Within r²SCAN+D3(BJ), Ruddlesden–Popper bilayer strontium ruthenate [I4/mmm] is found to have a computed band gap of 0.00 eV.

Within HSE12s, Pb3Mg3Se2Te4 [P3m1] is found to have a computed band gap of 0.82 eV.

When NiPtSi (P-62m) is measured, the band gap is 0 eV (metallic, no gap). NiPtSi [P4/nmm] was studied in HSEsol, where its computed band gap equals 0.00 eV.

double perovskite YBa2SbO6 [Fm-3m] (shear strain of +6.75% between the [110] and [001] directions) was studied in DFT-HSE06, where its computed band gap equals 5.68 eV.

Within DFT-HSE06, Al6GaP7 [R3m] is found to have a computed band gap of 2.21 eV.

Within HSEsol, NbS [P-6m2] (-2% biaxial strain in the (10-10) plane) is found to have a computed band gap of 0.00 eV.

Within MS2, Cu4CaP2 [R-3m] is found to have a computed band gap of 0.00 eV.

HfAgScS4 [Imma] (ε_[010] = -1%, uniaxial) was studied in DFT-HSE06, where its computed band gap equals 1.62 eV.

Mn2FePtNi8 [Cm] (+0.8% biaxial strain in the (100) plane) was studied in DFT-HSE06, where its computed band gap equals 0.00 eV.

Au6Ga [R-3] (at 5 GPa) was studied in DFT-PBEsol, where its computed band gap equals 0.00 eV.

Measurements on BeTe (F-43m) find a band gap of 2.8 eV. NiAs-type beryllium telluride was studied in DFT-HSE06, where its computed band gap equals 0.00 eV.

Within DFT-HSE06, AlB2-type TiU2 is found to have a computed band gap of 0.00 eV.